DFT results

Ho1 Na3 Pm2 Se6 (C2/m, no. 12) by HSE06 (remark: 4f levels left out) -> calculated smallest direct gap 3.00 eV
C12H15N5O5 (P-1, no. 2) by r2SCAN+rVV10 -> calculated smallest direct gap 2.00 eV
Eu1 N2 O2 Si2 (P1, no. 1) by HSE06 -> calculated smallest direct gap 2.66 eV
Na3Li3Al2F12 (Ia-3d) by HSE06 -> calculated smallest direct gap 9.72 eV, calculated band gap including spin-orbit coupling 9.72 eV
tavorite lithium cobalt fluorosulfate by HSE06 -> calculated smallest direct gap 4.97 eV
Ag1 Cl5 K1 La1 (C2/c, no. 15) by HSE06 -> calculated smallest direct gap 5.04 eV, calculated band gap including spin-orbit coupling 5.02 eV, calculated lowest direct energy gap with spin–orbit effects 5.02 eV
Hf1 Se6 Ti2 (P-31m, no. 162) by HSE06 -> calculated smallest direct gap 0.96 eV, calculated band gap including spin-orbit coupling 0.16 eV, calculated lowest direct energy gap with spin–orbit effects 0.75 eV
Cd2 Mg1 S1 Se2 (Cmc21, no. 36) by HSE06 -> calculated smallest direct gap 2.46 eV, calculated band gap including spin-orbit coupling 2.38 eV
I6 Sb1 Sr1 Tl1 (P312, no. 149) by r2SCAN+rVV10 -> calculated smallest direct gap 2.41 eV, calculated band gap including spin-orbit coupling 1.64 eV
Cl9 K3 Rh2 (P63/mmc, no. 194) by HSE06 -> calculated smallest direct gap 2.94 eV, calculated band gap including spin-orbit coupling 2.88 eV
Ba1 Li2 Se4 Si1 (I-42m, no. 121) by HSE06 -> calculated smallest direct gap 2.81 eV, calculated band gap including spin-orbit coupling 2.80 eV; vs lab value: band gap 2.47 eV (tetragonal)
strontium dithionate (SrS2O6) (R3, no. 146) by HSE06 -> calculated smallest direct gap 7.24 eV, calculated band gap including spin-orbit coupling 6.93 eV
Sr3CaSe4 (Cmmm) by GW (G₀W₀@r2SCAN) -> calculated smallest direct gap 3.99 eV, QP renormalization factor Z_VBM 0.79, spectral weight of the quasiparticle peak at the CBM 0.82, calculated band gap including spin-orbit coupling 3.83 eV, calculated lowest direct energy gap with spin–orbit effects 3.86 eV
Ba3 S13 V4 (C2/c, no. 15) by HSE06 -> calculated smallest direct gap 1.94 eV, calculated band gap including spin-orbit coupling 1.90 eV
Cr2 Li3 S6 U1 (C2/m, no. 12) by HSE06 -> calculated smallest direct gap 0.56 eV
Li2AgBiCl6 (R3) by HSE06 -> calculated smallest direct gap 4.59 eV, calculated band gap including spin-orbit coupling 3.40 eV, calculated lowest direct energy gap with spin–orbit effects 3.51 eV
Ba1 Cs2 Pa1 Se4 (P2/m, no. 10) by HSE06 -> calculated smallest direct gap 2.21 eV
Br1 Ca3 H5 (Cmcm, no. 63) by HSE06 -> calculated smallest direct gap 3.58 eV, calculated band gap including spin-orbit coupling 3.11 eV
Ce1 O6 Sr2 Ta1 (P21/c, no. 14) by HSE06 -> calculated smallest direct gap 2.77 eV
β-copper diarsenate by HSE06 -> calculated smallest direct gap 4.25 eV
copper monochloride-IV by HSE06 -> calculated smallest direct gap 2.18 eV, calculated band gap including spin-orbit coupling 2.12 eV; vs lab value: CuCl (F-43m): band gap 3.5 eV (direct), band gap 3.4 eV (4 K)
Cr1 Cu2 Mn3 O24 P6 (P1, no. 1) by r2SCAN+U -> calculated smallest direct gap 0.50 eV
Ba3 O9 U2 Zn1 (P-3m1, no. 164) by HSE06 -> calculated smallest direct gap 3.82 eV
AgP2 (P21/c) by HSE06 -> calculated smallest direct gap 1.35 eV, calculated band gap including spin-orbit coupling 1.23 eV
O6 Pb1 Pt1 Ti1 (P-31c, no. 163) by HSE06 -> calculated smallest direct gap 1.77 eV, calculated band gap including spin-orbit coupling 1.68 eV, calculated lowest direct energy gap with spin–orbit effects 1.68 eV
Ca2 Cd1 Np1 O6 (R3, no. 146) by r2SCAN+U -> calculated smallest direct gap 2.86 eV, calculated band gap including spin-orbit coupling 2.48 eV
Fe2As2O7·2H2O (P21/c, no. 14) by HSE06 -> calculated smallest direct gap 2.50 eV
Ba5Si8O21 (C2/c) by HSE06 -> calculated smallest direct gap 6.30 eV, calculated band gap including spin-orbit coupling 6.30 eV
Na3PdRh3O8 (R-3m) by HSE06 -> calculated smallest direct gap 2.14 eV, calculated band gap including spin-orbit coupling 2.14 eV
Ir1 O4 Pt1 (P2/m, no. 10) by HSE06 -> calculated smallest direct gap 0.73 eV
H5 Na3 Ni1 (Cmcm, no. 63) by HSE06 -> calculated smallest direct gap 2.10 eV, calculated band gap including spin-orbit coupling 1.62 eV
C16H26Cl2CoN2O2 (P-1, no. 2) by HSE06 -> calculated smallest direct gap 4.43 eV